Simulation summary

| Compound | Symmetry | System | Functional | Remark | Result | lab value |
|---|---|---|---|---|---|---|
| HfTaN2 | P-6m2 | - | LDA | doubtful: it includes the strain energy of another functional's geometry | formation energy -2.05 eV per atom | - |
| (10-10)-oriented trigonal TiCrSe₂ surface | P-3m1, No. 164 | 6.4 Å thick layer | GGA-PBE | - | work function 4.43 eV | - |
| (0001)-oriented hexagonal close-packed technetium surface | - | 17.6 Å thick layer | GGA-PBEsol | - | work function 4.82 eV | Tc (P63/mmc): work function = 4.58 eV (polycrystal) |
| monoclinic In₂Al₅P₆As | Cm, No. 8 | neutral V_Al defect (site 5 of 5), periodic cell with 42 atoms | GGA-PBE | doubtful: the moment doesn't fit the electron count, so bands are partly filled on this k-mesh | net spin moment of the cell 0.851 μB; largest spin moment on one atom 0.042 μB | - |
| Al2Ga4P3As3 | P1 | - | GGA-PBEsol | - | static dielectric constant 12.9 | - |
| spinel MgGa2O4 | Fd-3m | neutral Mg-on-Ga antisite, 28-atom cell, from the pure elements | GGA-PBE | - | formation energy 0.49 eV | - |
| orthorhombic germanium(II) sulfide | Pnma, No. 62 | freestanding sheet, layer count 3 | rev-vdW-DF2 | - | ionization energy 5.09 eV | GeS (orthorhombic (GeS-type, Pnma)): ionisation energy = 5.7 eV (photoemission) |
| SnS2 | I41/amd | Cl substituting for S, 1 in 16 | PET-OMAD-S (machine-learned potential) | - | substitution energy -0.71 eV | - |
| Ti3CN2 | P-3m1 | (10-10) surface, 10.5 Å film | GGA-PBE | - | mean distance to the nearest neighbour 2.024 Å; distance between the film's outermost nuclei 9.240 Å; shortest distance between two atoms 1.896 Å | - |
| rhombohedral CaPbS₂ | R-3m, No. 166 | - | GGA-PBEsol | without LO-TO splitting | highest zone-center phonon 251 cm⁻¹ | - |
| orthorhombic HfTiNbN₃ | Imm2, No. 44 | - | GGA-PBE | - | density of states within about 0.2 eV of the Fermi level 0.349 states/eV per atom | - |
| ZnSiN2 | R3m | (11-20) surface, 9.2 Å film | HSE06@PBE | - | ionization energy 6.41 eV | - |
| Zn3CdCl8 | R-3m | - | LDA (VWN) | - | theoretical smallest direct gap 3.666 eV | - |
| MgHgSeTe | R3m | - | GGA-PBEsol | - | shear modulus (Hill average) 13.55 GPa; Young's modulus (Hill average) 36.71 GPa; elastic constant C11 68.98 GPa; elastic constant C12 35.66 GPa | - |
| orthorhombic TiNiSi | Pnma, No. 62 | - | GGA-PBE | - | theoretical band gap 0.00 eV | - |
| (010)-oriented monoclinic Cd₃Zn₂S₅ surface | Cm, No. 8 | 8.1 Å thick layer | HSEsol | - | theoretical band gap 2.82 eV | - |
| Ni4Al3In | Im-3m | Ga substituting for In, 1 in 4 | r²SCAN | - | density of states within about 0.4 eV of the Fermi level 0.446 states/eV per atom | - |
| Mg3Zn5O8 | Amm2 | neutral O vacancy (site 5 of 5), 32-atom cell, from the pure elements | PBE+rVV10L | doubtful: it includes the strain energy of another functional's geometry | formation energy 3.79 eV | - |
| YTiSi | P4/nmm | (100) surface, 4.0 Å film | GGA-PBE | - | density of states within about 0.2 eV of the Fermi level 0.818 states/eV per atom; spin polarisation near the Fermi level 12.26 %; largest spin moment on one atom 0.696 μB | - |
| B2AsSb | R3m | Ge substituting for B (next to 3 As and 1 Sb), 1 in 14 | r2SCAN+rVV10 | - | theoretical widest gap near the Fermi level 0.658 eV; theoretical gap between filled and empty levels 0.000 eV | - |
| caesium silver indium chloride double perovskite | Fm-3m, No. 225 | - | GGA-PBE | - | birefringence (extraordinary less ordinary index) 0.000 | - |
| CdGePAs | R3m | S substituting for As, 1 in 7 | LDA | doubtful: it includes the strain energy of another functional's geometry | substitution energy -1.42 eV | - |
| SnSSe | - | sheet | GGA-PBEsol | - | theoretical band gap 0.91 eV | - |
| cubic NaAg₂ | Fd-3m, No. 227 | neutral V_Ag defect, periodic cell with 24 atoms | GGA-PBE | - | density of states within about 0.4 eV of the Fermi level 0.285 states/eV per atom | - |
| rhombohedral NaCrSe₂ | R-3m, No. 166 | - | GGA-PBE | - | formation energy -0.82 eV per atom | - |
| tetragonal In₂Al₅As₇ | I-4m2, No. 119 | neutral V_As defect (site 2 of 4), 28-site supercell, all Δμ = 0 relative to the elemental phases | LDA | doubtful: it includes the strain energy of another functional's geometry | formation energy 3.08 eV | - |
| (101)-oriented body-centered tetragonal indium metal surface | - | 8.3 Å thick layer | GGA-PBE | - | theoretical band gap 0.00 eV | bulk In (I4/mmm): band gap = 0 eV (a metal, no gap) |
| (10-10)-oriented hexagonal Zn₂SSe surface | P6₃mc, No. 186 | 16.8 Å thick layer | LDA | - | ionization energy 5.73 eV | - |
| Sn2Ge3Si7 | P3m1 | neutral Ge vacancy (site 1 of 3), 36-atom cell | GGA-PBEsol | - | density of states within about 0.4 eV of the Fermi level 0.180 states/eV per atom | - |
| orthorhombic MnFe₂Ni₃ | Pmmm, No. 47 | - | MEAM (force field) | - | volume 11.6 Å³ per atom | - |
| Gd4LuSc3O12 | P-1 | - | GGA-PBE | - | largest spin moment on one atom 6.788 μB; energy of mixing from GdScO3 and GdLuO3 in the Pnma structure 5.189 meV/atom | - |
| monoclinic Na₂Ga₂Se₃ | C2/m, No. 12 | Br_Se defect (site 1 of 2), 1 out of 12 | PBE+D3 | doubtful: the moment doesn't fit the electron count, so bands are partly filled on this k-mesh | net spin moment of the cell 0.752 μB; largest spin moment on one atom 0.145 μB | - |